Calculated properties

hybrid DFT (HSE06) predicts that Mn2Ga5 [P4/mbm, no. 127] (ε_biax = -4.5% in the (001) plane, all other strains zero) has a mean density of states in a window of roughly ±0.4 eV centred on EF of 0.288 states/eV per atom, a spin polarisation near the Fermi level of -15.68 % and a max. atomic spin moment ms of 3.318 μB. In experiments on unstrained Mn2Ga5 (P4/mbm), the ordered moment is 1.777 μB (for Mn, neutron diffraction).
DFT (r2SCAN) gives Hf9Ta2NbO3 [P-3m1, no. 164] (-0.75% axial strain in the [0001] direction) a mean density of states in a window of roughly ±0.4 eV centred on EF of 0.541 states/eV per atom, a strain energy per atom of 0.960 meV atom⁻¹ and a uniaxial normal stress (compression negative) of -2.199 GPa.
HSE06+D3(BJ) predicts that MoW2S8 [P-3m1, no. 164] has a mean density of states in a window of roughly ±0.4 eV centred on EF of 0.335 states/eV per atom.
hybrid DFT (HSE06) gives Pb3Cu2Zn2P4 [P-3m1, no. 164] a mean density of states in a window of roughly ±0.4 eV centred on EF of 0.137 states/eV per atom.